First-principles data

NaInTe2 in I4/mcm; r2SCAN; volume 31.8 Å^3/atom; vs experiment: volume 31.53 Å³/atom (diffraction)
KAuTe in Pmma, #51; r2SCAN; magnetic moment per atom 0.00 μ_B/atom
CuNi4O5 in I4/m, #87; r2SCAN+U; volume 9.2 Å^3/atom
NaHfON in R-3m; r2SCAN+rVV10; magnetic moment per atom 0.00 μ_B/atom
LuZnPS in P6_3mc, #186; r2SCAN with spin-orbit coupling; r2SCAN spin splitting at the valence band maximum 0.000 meV; Rashba parameter at the VBM (r2SCAN) 0.00 eV Å; r2SCAN spin splitting at the conduction band minimum 11 meV; Rashba parameter at the conduction band minimum (r2SCAN) 0.11 eV Å; fraction of the CBM spin texture along a single axis (r2SCAN) 100 %
La2I5 in P2_1/m, #11; r2SCAN+rVV10; site magnetic moment (max.) 0.20 μB; magnetization 0.04 T; ferromagnetic stabilization energy relative to the lowest competing magnetic order 0.0 meV per magnetic atom
SnP2S6 in R3; r2SCAN+rVV10; magnetic moment per atom 0.00 μ_B/atom
YbPdGa2 in Cmcm, #63; r2SCAN; mass density 9.49 g/cm^3; energy above the lowest-energy combination of other phases -8 meV per atom; cohesive energy per atom 3.72 eV/atom; DOS at EF 0.91 per eV per atom
cubic YHO in F-43m, #216; PBE; magnetic moment per atom 0.00 μ_B/atom
CsSrCo4O7 in R3, #146; r2SCAN+U; mass density 4.93 g/cm^3; energy above the lowest-energy combination of other phases 76 meV per atom
Zr5Ir5Bi3Sb2 in Imm2, #44; HSE06; calculated E_gap 1.55 eV
ordered HfGe0.5Si0.5 in P-4m2, #115, NM calculation; r2SCAN; volume 27.7 Å^3/atom
Na5InS4 in I222, #23; r2SCAN; ΔEf -1.19 eV/atom
Mg2MnH7 in P4_2nm, #102, NM calculation; r2SCAN; volume 7.3 Å^3/atom
MnTa2O6 in P42/mnm, double counting: following, kelvin: 600; PBEsol+DMFT at 600 K; share of the density of states projected onto magnetic ions at the poorer gap edge in dynamical mean-field theory (0 if there is no gap or a wide band sets it) 0.0 %; DMFT average long-lived local moment per Mn atom 4.8 μB
KSbSe2 in P-1, #2; HSEsol; magnetic moment per atom 0.00 μ_B/atom